At the HSE06@PBE level, a (010)-oriented surface of ordered Sn₀.₅Ge₀.₅O₂ (Cmmm, no. 65) (16.4 Å thick layer) shows a calculated smallest valence-to-conduction band gap at the same k-point of 2.515 eV.
According to hybrid DFT (HSE06), CsCl-type CsH (Pm3̄m, no. 221) has a calculated smallest valence-to-conduction band gap at the same k-point of 3.663 eV. In the lab, CsH (Fm-3m) shows a band gap of 4.4 eV (at zero pressure).
According to PBE0@PBE, the (11-20) surface of GaP (R-3m) (5.8 Å film) has a calculated smallest valence-to-conduction band gap at the same k-point of 1.371 eV. Measurements on bulk GaP (F-43m) find a smallest direct gap of 2.9 eV (extrapolated to 0 K, photoconductivity).
At the PBE+D4 level, the (100) surface of alpha-MgH2 (P42/mnm) (20.1 Å film) shows a calculated smallest valence-to-conduction band gap at the same k-point of 3.668 eV.
At the hybrid DFT (HSE06) level, the (11-20) surface of CuPt-ordered In2PAs (R3m) (4.2 Å film) shows a calculated smallest valence-to-conduction band gap at the same k-point of 2.420 eV.
At the PBE+D2 level, GeSb2Se2Te2 (R3m) shows a calculated smallest valence-to-conduction band gap at the same k-point of 0.406 eV.
According to DFT-PBEsol, a (112̄0)-oriented surface of GaAl₄PSb₄ (R3m, no. 160) (8.5 Å thick layer) has a calculated smallest valence-to-conduction band gap at the same k-point of 1.059 eV.
According to DFT (r2SCAN), the (11-20) surface of CuPt-ordered InGaSb2 (R3m) (6.8 Å film) has a calculated smallest valence-to-conduction band gap at the same k-point of 0.667 eV. Experimentally, bulk Ga0.5In0.5Sb (alloy, F-43m) has a band gap of 0.43 eV.
At the HSE06@PBE level, a sheet of InS (C2/m) (1 layer) shows a calculated smallest valence-to-conduction band gap at the same k-point of 2.968 eV. Experiment gives bulk InS (Pnnm) a smallest direct gap of 2.45 eV (single crystal, 290 K, electroreflectance).
According to HSE06@PBE, cubic CdTe (F4̄3m, no. 216) has a calculated smallest valence-to-conduction band gap at the same k-point of 1.481 eV. Experimentally, it has a band gap of 1.43 eV (zincblende, 298 K).
According to hybrid DFT (HSE06), InAlPSb (P3m1, no. 156) has a calculated smallest valence-to-conduction band gap at the same k-point of 0.855 eV.
At the HSE03 level, a (112̄0)-oriented surface of Pb₂SnS₂Te (P3m1, no. 156) (4.3 Å thick layer) shows a calculated smallest valence-to-conduction band gap at the same k-point of 1.881 eV.